Q: What does MS0 give for CV2 (space group P-3m1)?
A: The cell volume per atom is 10.7 Å³ per atom.
In the lab, CV2 (Pbcn) shows a volume of 10.99 Å³/atom (diffraction).

Task: estimate the SevenNet-l3i5+D3(BJ) (machine-learned potential) result for CdTe2O5 (space group C2/c).
Answer: cell volume per atom 16.0 Å³ per atom

Q: What does DFT-r2SCAN give for ScNiZnAl (space group F-43m)?
A: The cell volume per atom is 14.6 Å³ per atom.

Q: What does HSE12 give for TaAuGa2 (space group P4/mmm)?
A: The cell volume per atom is 16.1 Å³ per atom.

Task: estimate the MACE-MPA-0 (machine-learned potential) result for ferberite (iron(II) tungstate) (space group P2/c) (+2.25% (001) biaxial strain).
Answer: cell volume per atom 12.4 Å³ per atom
Experimentally, unstrained FeWO4 (P2/c) has a volume of 11.66 Å³/atom (diffraction).

Q: What does r2SCAN+D4 give for C6H8P2O4 (space group P21/c)?
A: The cell volume per atom is 11.7 Å³ per atom.

Task: estimate the DFT-r2SCAN result for YNiLi (space group Pmma).
Answer: cell volume per atom 21.1 Å³ per atom

Task: estimate the DFT-r2SCAN result for MgTi2O4 (space group Cmcm).
Answer: cell volume per atom 9.8 Å³ per atom

Task: estimate the DFT-r2SCAN result for TiRu4Al3 (space group Cmcm).
Answer: cell volume per atom 13.6 Å³ per atom

Task: estimate the PET-OMat-S (machine-learned potential) result for BiNbO4 (space group Cmc21) (-2% uniaxial strain along [010]).
Answer: cell volume per atom 14.5 Å³ per atom
Experiment gives unstrained BiNbO4 (P-1) a volume of 13.55 Å³/atom (diffraction).

Q: What does BLYP give for BaPdPO6 (space group P312)?
A: The cell volume per atom is 14.3 Å³ per atom.

Task: estimate the DFT-r2SCAN result for Sc4PtNi2Ge (space group R-3m).
Answer: cell volume per atom 16.9 Å³ per atom

Q: What does MACE-MPA-0+D3(BJ) (machine-learned potential) give for t-selenium (uniaxially strained by +4.5% along [11-20])?
A: The cell volume per atom is 29.1 Å³ per atom.
When unstrained Se (P3121) is measured, the volume is 27.26 Å³/atom (diffraction).

Q: What does DFT-r2SCAN give for HfNi4S4 (space group I-42m)?
A: The cell volume per atom is 16.4 Å³ per atom.

Q: What does DFT-HSE06 give for La6InSn2 (space group P-62m)?
A: The cell volume per atom is 33.9 Å³ per atom.

Q: What does GFN1-xTB (tight binding) give for InGa5P6 (space group Pmm2)?
A: The cell volume per atom is 22.9 Å³ per atom.

Q: What does DFT-r2SCAN give for Sn2GeSiO8 (space group I-4)?
A: The cell volume per atom is 10.1 Å³ per atom.

Task: estimate the DFT-r2SCAN result for CoPtPd2Si4 (space group Pm).
Answer: cell volume per atom 14.0 Å³ per atom

Q: What does PET-OMat-S (machine-learned potential) give for Y2MnCuSi4 (space group Amm2)?
A: The cell volume per atom is 17.0 Å³ per atom.

Q: What does DFT-HSE06 give for RbAgSiCl6 (space group P312)?
A: The cell volume per atom is 30.1 Å³ per atom.

Q: What does WC give for Rb2InBiI6 (space group Fm-3m)?
A: The cell volume per atom is 47.2 Å³ per atom.

Q: What does DFT-PBEsol give for La4Bi3Te (space group P2/c) (-1% (100) biaxial strain)?
A: The cell volume per atom is 34.3 Å³ per atom.

Task: estimate the PET-OMAD-S+D3(BJ) (machine-learned potential) result for AsI2 (space group P-1).
Answer: cell volume per atom 31.9 Å³ per atom

Task: estimate the optB88-vdW result for Cu3Au-type Ni3Sn (-1% (001) biaxial strain).
Answer: cell volume per atom 12.9 Å³ per atom
In the lab, unstrained Ni3Sn (Pm-3m) shows a volume of 13.03 Å³/atom (diffraction).

Q: What does rVV10 give for C9H7N5 (space group P-1) (under 4.5 GPa pressure) (remark: doubtful: the cell isn't fully relaxed)?
A: The cell volume per atom is 8.4 Å³ per atom.
Experimentally, C9H7N5 (P-1) at ambient pressure has a volume of 10.68 Å³/atom (293 K, diffraction).

Task: estimate the DFT-PBEsol result for Nb2Co3Ag2 (space group R3m).
Answer: cell volume per atom 14.3 Å³ per atom

Task: estimate the revTPSS result for Ni2Cu (space group P-3m1) (-0.75% (0001) biaxial strain) (remark: doubtful: the cell isn't fully relaxed).
Answer: cell volume per atom 10.5 Å³ per atom

Q: What does DFT-HSE06 give for Nb2WMo (space group Fm-3m)?
A: The cell volume per atom is 16.5 Å³ per atom.

Q: What does PET-OMat-S (machine-learned potential) give for Ir3B2 (space group Imma)?
A: The cell volume per atom is 11.9 Å³ per atom.

Task: estimate the vdW-DF-cx result for AgIn2Cl7 (space group R-3m).
Answer: cell volume per atom 24.1 Å³ per atom

Q: What does DFT-r2SCAN give for BeZnGe2As4 (space group I-42m)?
A: The cell volume per atom is 21.1 Å³ per atom.

Task: estimate the PET-MAD-S 1.6 (machine-learned potential) result for La4AsPTe2 (space group Pmm2).
Answer: cell volume per atom 31.4 Å³ per atom